DFT results

Sc2AgZn in P4/mmm by DFT-PBEsol => electron-phonon resistivity at 300 K 33.3 μΩ-cm
AuZr in Pmma by DFT-r2SCAN => electron-phonon resistivity at 300 K 45.5 μΩ-cm
W2Ti2CN in I-4m2 by DFT-PBEsol (remark: doubtful) => electron-phonon resistivity at 300 K 119.5 μΩ-cm
Pd5YGe in P4/mmm by DFT-PBEsol => electron-phonon resistivity at 300 K 6.1 μΩ-cm
ZnCaGe in F-43m, using the CaZnSn cell parameters by DFT-PBEsol (remark: doubtful) => electron-phonon resistivity at 300 K 89.9 μΩ-cm
PtLa in Cmcm by DFT-PBEsol => electron-phonon resistivity at 300 K 15.8 μΩ-cm
Ga4V2Ca in I4/mmm by DFT-r2SCAN => electron-phonon resistivity at 300 K 33.8 μΩ-cm
Pt2HfCa in P4/mmm by DFT-PBEsol => electron-phonon resistivity at 300 K 14.3 μΩ-cm
WNi3 in Pm-3n by DFT-r2SCAN (remark: doubtful) => electron-phonon resistivity at 300 K 41.3 μΩ-cm
Cu2AuY3 in P4/mmm by DFT-PBEsol => electron-phonon resistivity at 300 K 24.4 μΩ-cm
Hf4GeSi in I422 by DFT-r2SCAN => electron-phonon resistivity at 300 K 24.0 μΩ-cm
cubic ReO3 in Pm-3m, +0.5% uniaxial strain along [111] by DFT-r2SCAN => electron-phonon resistivity at 300 K 6.0 μΩ-cm; vs experiment: unstrained ReO3 (Pm-3m): resistivity = 10 μΩ cm (300 K)
NbHfK2O6 in Fm-3m by DFT-PBEsol (remark: doubtful) => electron-phonon resistivity at 300 K 40.4 μΩ-cm
Ta2NbC2 in R-3m, using the NbV2C2 cell parameters by DFT-r2SCAN => electron-phonon resistivity at 300 K 9.7 μΩ-cm
Ca3NiAl3Si2 in P-62m by DFT-PBEsol => electron-phonon resistivity at 300 K 33.3 μΩ-cm
AlScSi in I4/mmm by DFT-PBEsol => electron-phonon resistivity at 300 K 20.3 μΩ-cm
VSi in P213, on the lattice of WSi by DFT-PBEsol => electron-phonon resistivity at 300 K 34.4 μΩ-cm
B2 RuAl in Pm-3m, -2.4% uniaxial strain along [001] by DFT-r2SCAN => electron-phonon resistivity at 300 K 6.6 μΩ-cm; vs experiment: unstrained RuAl (Pm-3m): resistivity = 14.3 μΩ cm (polycrystal, 300 K, van der Pauw)
RuRhAl2 in Fm-3m by DFT-PBEsol => electron-phonon resistivity at 300 K 2.8 μΩ-cm
Ga2Ta4CN in P-3m1, using the Ta4Al2CN cell parameters by DFT-r2SCAN => electron-phonon resistivity at 300 K 25.4 μΩ-cm
CoV3 in Pm-3n by DFT-PBEsol => electron-phonon resistivity at 300 K 26.4 μΩ-cm
Pd2LaBa in P4/mmm by DFT-r2SCAN => electron-phonon resistivity at 300 K 27.4 μΩ-cm
WNb2C2 in R3m by DFT-PBEsol => electron-phonon resistivity at 300 K 21.4 μΩ-cm
Mg2CaSr3 in P4/mmm, using the Ba3CaMg2 cell parameters by DFT-r2SCAN => electron-phonon resistivity at 300 K 24.0 μΩ-cm